{"compound": "CaMnBi2", "space_group": "P4/nmm", "system": "+2.4% biaxial strain in the (100) plane", "method": "PBEsol", "DOS near E_F (about ±0.2 eV) [states/eV per atom]": 0.345, "maximum spin magnetic moment on a single atom [Bohr magnetons]": 3.676, "mean in-plane normal stress in the tension-positive convention [GPa]": 1.369, "observed": "CaMnBi2 (P4/nmm): ordered moment = 3.73 μB (for Mn, at 10 K, by neutron diffraction, on a powder)"}
{"compound": "trigonal strontium tin antimonide SrSn2Sb2", "space_group": "No. 164", "method": "r²SCAN", "DOS near E_F (about ±0.2 eV) [states/eV per atom]": 0.497}
{"compound": "tetragonal sodium zinc antimonide NaZnSb", "space_group": "No. 129", "method": "r²SCAN", "DOS near E_F (about ±0.2 eV) [states/eV per atom]": 0.068}
{"compound": "rhombohedral GeSi3Sn", "space_group": "No. 160", "system": "ε_biax = +2% in the (0001) plane", "method": "SCAN", "DOS near E_F (about ±0.2 eV) [states/eV per atom]": 0.028}
{"compound": "rhombohedral CCrNTi", "space_group": "No. 160", "system": "fixed TiWCN cell", "method": "PBEsol", "DOS near E_F (about ±0.2 eV) [states/eV per atom]": 0.700, "Fermi-surface average of v_F [10⁵ m/s]": 2.527, "spin polarisation in the vicinity of the Fermi level [%]": 45.66, "maximum spin magnetic moment on a single atom [Bohr magnetons]": 2.122}
{"compound": "iron bromide FeBr2", "system": "2D form", "method": "r²SCAN", "DOS near E_F (about ±0.2 eV) [states/eV per atom]": 0.763, "spin polarisation in the vicinity of the Fermi level [%]": -100, "maximum spin magnetic moment on a single atom [Bohr magnetons]": 3.566}
{"compound": "antiperovskite CFe3Zn", "method": "WC", "DOS near E_F (about ±0.2 eV) [states/eV per atom]": 0.698, "spin polarisation in the vicinity of the Fermi level [%]": -69.53, "maximum spin magnetic moment on a single atom [Bohr magnetons]": 1.421}
{"compound": "hexagonal Sc-Fe compound ScFe5", "space_group": "No. 191", "method": "PBE", "DOS near E_F (about ±0.2 eV) [states/eV per atom]": 0.910, "spin polarisation in the vicinity of the Fermi level [%]": 12.77, "maximum spin magnetic moment on a single atom [Bohr magnetons]": 1.998}